Calculated properties

With revPBE, we obtain for a neutral O vacancy (next to 2 Sb and 1 Zn) in ZnSb2O4 [P42/mbc] (28-atom cell, from the pure elements) (remark: doubtful: it includes the strain energy of another functional's geometry) a defect formation energy of 2.64 eV.
Calculations on Si_Ga (next to 1 In and 3 Te) in ordered In0.5Ga0.5Se0.5Te0.5 [P3m1] (1/8 substitution) with PET-OMat-S+D3(BJ) (machine-learned potential) yield a substitution energy of 1.11 eV.
Calculations on GaSBr [Pmmn] with DFT (LDA) yield an energy of formation of -0.94 eV per atom.
In the lab, CrSb2 (Pnnm) shows a volume of 22.59 Å³/atom (diffraction). With DFT (PBE), we obtain for CuAl2-type CrSb2 [I4/mcm] a volume of 20.5 Å³ per atom.
With DFT (PBE), we obtain for In5GaP6 [P31m] a volume of 25.4 Å³ per atom.
With HSE06@PBE, we obtain for a two-dimensional crystal of ordered In0.5Ga0.5S [R3m] (3L) (remark: doubtful) an ionization potential of 6.70 eV.
With HSE06@PBE, we obtain for the Ga2AlAs3 (010) surface [Cmc21] (t_film = 10.4 Å) a calculated smallest direct gap of 1.900 eV.
With DFT (PBEsol), we obtain for Co2Pd [P-6m2] a density of states within about 0.4 eV of the Fermi level of 1.041 states/eV per atom, a spin polarisation near the Fermi level of -65.27 % and a largest spin moment on one atom of 1.890 μB.
Calculations on a two-dimensional crystal of brucite-type CdH2O2 (4L) with r²SCAN+rVV10 yield a cleavage energy of 0.63 J/m².
With DFT (PBEsol), we obtain for La2ScAlO6 [R-3] a calculated smallest direct gap of 4.473 eV.
Calculations on CoNi2Si6 [Immm] with SCAN yield a density of states within about 0.4 eV of the Fermi level of 0.146 states/eV per atom.
Calculations on a neutral Al-on-Cu antisite in AuCuAl4 [Cccm] (36-atom cell) with WC yield a density of states within about 0.4 eV of the Fermi level of 0.324 states/eV per atom.
With WC, we obtain for TiNbCoRu [Imma] (remark: doubtful: it includes the strain energy of another functional's geometry) an energy of formation of -0.33 eV per atom.
When bulk Ni2B (I4/mcm) is measured, the band gap is 0 eV (metallic, no gap). Calculations on the dinickel boride (100) surface [I4/mcm] (t_film = 7.5 Å) with DFT (PBE) yield a calculated band gap of 0.00 eV.
With PBE+D3(BJ), we obtain for a neutral S vacancy (site 1 of 3) in WMo3S3Se5 [P3m1] (36-atom cell) a mean outward shift of the defect site's first shell of neighbours of 0.008 Å and a largest shift of a host atom of 0.092 Å.
Experimentally, SiP2 (Pbam) has an optical gap of 1.89 eV (300 K, optical absorption). With HSE06@PBE, we obtain for orthorhombic silicon diphosphide [Pbam] a calculated smallest direct gap of 1.846 eV.
With LAK, we obtain for hexagonal copper(II) sulfide a density of states within about 0.4 eV of the Fermi level of 0.298 states/eV per atom.
With DFT (PBEsol), we obtain for the chromium monoboride (001) surface [Cmcm] (t_film = 4.3 Å) a surface energy of 4.29 J/m².
With DFT (PBE), we obtain for the Al4BiAs2Sb (11-20) surface [R3m] (t_film = 4.3 Å) a surface energy of 0.40 J/m².
With MACE-MPA-0 (machine-learned potential), we obtain for ordered In0.5Al0.5As0.25Sb0.75 [Amm2] a volume of 31.1 Å³ per atom.
Calculations on the (11-20) surface of TiNbC [P3m1] (7.6 Å film) with DFT (PBEsol) yield a mean distance to the nearest neighbour of 2.064 Å, a distance between the film's outermost nuclei of 6.026 Å and a shortest distance between two atoms of 2.012 Å.
With DFT (PBE), we obtain for La2AlPt3 [R-3m] (remark: doubtful: it includes the strain energy of another functional's geometry) an energy of formation of -1.05 eV per atom.
Calculations on ordered SrHf0.25Zr0.75O3 [P4/m] with DFT (PBE) yield an energy of mixing from SrHfO3 and SrZrO3 in the I4/mcm structure of 0.100 meV/atom.
Calculations on the tantalum pentoxide (010) surface [Cmmm] (t_film = 19.7 Å) with DFT (r2SCAN) (remark: doubtful: it includes the strain energy of another functional's geometry) yield a surface energy of 0.84 J/m².